Computed values

PBEsol predicts that rhombohedral CoMnNi₆ (R3̄m, rhombohedral) (at 16 GPa) has a V/N of 10.0 Å^3/atom.

When MnS (F-43m) is measured, the volume is 21.95 Å³/atom (diffraction). MACE-MPA-0 (machine-learned potential) gives orthorhombic MnS (Cmc2₁, orthorhombic) (remark: doubtful) a V/N of 23.0 Å^3/atom.

PBEsol gives hexagonal GeNi₂ (P6₃/mmc, hexagonal) a V/N of 11.4 Å^3/atom.

In the lab, unstrained Cr2MgO4 (I41/amd) shows a volume of 10.31 Å³/atom (diffraction). PET-OMat-S (machine-learned potential) predicts that tetragonal Cr₂MgO₄ (I4₁/amd, tetragonal) (+3% biaxial strain in the (001) plane) has a V/N of 11.2 Å^3/atom.

PBE+D3(BJ) gives hexagonal MoSeTe (P6₃mc, hexagonal) (+0.8% biaxial strain in the (0001) plane) a V/N of 21.9 Å^3/atom.

When unstrained ClLi (Fm-3m) is measured, the volume is 17.00 Å³/atom (diffraction). r²SCAN gives B1 ClLi (+1% biaxial strain in the (001) plane) (remark: doubtful) a V/N of 16.6 Å^3/atom.

PBEsol gives cubic HfKLaO₆Zr (F4̄3m, cubic) a V/N of 13.8 Å^3/atom.

PBEsol gives monoclinic PbS₃Se₃Zn₅ (Cm, monoclinic) a V/N of 22.7 Å^3/atom.

MACE-MPA-0 (machine-learned potential) gives monoclinic GaLu₃O₆ (Cm, monoclinic) a V/N of 13.6 Å^3/atom.

r²SCAN gives monoclinic Ir₃SeTe₅ (Cm, monoclinic) a V/N of 23.4 Å^3/atom.

r²SCAN predicts that rhombohedral C₂N₃Nb₃Zr₂ (R3m, rhombohedral) has a V/N of 11.5 Å^3/atom.

EAM (force field) predicts that rhombohedral AlCo (R3̄m, rhombohedral) (remark: doubtful: it relaxed to a cell whose proportions differ from the given one's by over 8%) has a V/N of 13.6 Å^3/atom.

PBE predicts that cubic Ba₂LaO₆Ta (Fm3̄m, cubic) has a V/N of 16.8 Å^3/atom.

r²SCAN gives cubic BaO₃Ta (Pm3̄m, cubic) (-2% biaxial strain in the (111) plane) a V/N of 13.5 Å^3/atom.

In the lab, LiNbO3 (R-3c) shows a volume of 10.29 Å³/atom (diffraction). PBE predicts that paraelectric LiNbO₃ (R3̄c, rhombohedral) has a V/N of 10.8 Å^3/atom.

MACE-MPA-0 (machine-learned potential) gives ScGaN2 (R-3m) a V/N of 10.6 Å^3/atom.